{"compound": "Ca4As2HBr", "space_group": "#166", "method": "LDA", "volume per atom [Å^3/atom]": 23.2}
{"compound": "BiGaSeO6", "space_group": "P312", "method": "r2SCAN+D3(BJ)", "direction-averaged hole mass mh (harmonic mean) [m0]": 0.571}
{"compound": "Ga7P4As3", "space_group": "R3m", "method": "r²SCAN", "volume per atom [Å^3/atom]": 21.3}
{"compound": "zinc-blende SiGe", "method": "HSE", "calculated Eg [eV]": 1.17, "experiment": "Si0.5Ge0.5 (alloy, amorphous): optical gap 1.43 eV (film, hydrogenated a-Si,Ge:H, about 50 at.% Ge, magnetron sputtered, Tauc plot)"}
{"compound": "2H-tungsten diselenide", "system": "(0001) in-plane biaxial strain of +3%", "method": "r2SCAN+rVV10", "a [Å]": 3.399, "c lattice constant [Å]": 12.98, "D_calc [g/cc]": 8.743, "average distance from each atom to its closest neighbor [Å]": 2.552, "min. Se–1NN distance [Å]": 2.552, "longest Se–neighbour distance in the first coordination sphere [Å]": 2.552, "experiment": "unstrained WSe2 (2H hexagonal, P63/mmc): a = 3.287, c = 12.983 Å (powder, 300 K, synchrotron XRD); unstrained WSe2 (hexagonal, P63/mmc): density 9 g/cm³"}
{"compound": "CsKH2S2", "space_group": "Pm", "system": "+1% biaxial strain in the (100) plane", "method": "GW (G₀W₀@HSE06)", "calculated Eg [eV]": 5.74}
{"compound": "MgCu2Ga", "space_group": "#12", "method": "r²SCAN", "volume per atom [Å^3/atom]": 13.9}
{"compound": "Li2AgAuHfS4", "space_group": "#23", "method": "r²SCAN", "D_calc [g/cc]": 5.253, "average distance from each atom to its closest neighbor [Å]": 2.458, "a [Å]": 5.913, "b [Å]": 6.061, "c lattice constant [Å]": 11.03, "avg. NN distance at the Hf site (4 neighbors) [Å]": 2.399}
{"compound": "Ta3Rh", "space_group": "#223", "method": "GGA-PBEsol", "heat of formation [eV per atom]": -0.33}
{"compound": "Ga3AlAsSb3", "space_group": "#156", "method": "GGA-PBEsol", "near-Fermi-level density of states (DOS, window half-width ≈ 0.2 eV) [states/eV per atom]": 0.039}
{"compound": "Sr2AgMg", "space_group": "#123", "method": "MS2", "remark": "doubtful", "⟨vF⟩ [10⁵ m/s]": 4.035}
{"compound": "La4SnGe3", "space_group": "#8", "method": "r²SCAN", "heat of formation [eV per atom]": -0.90}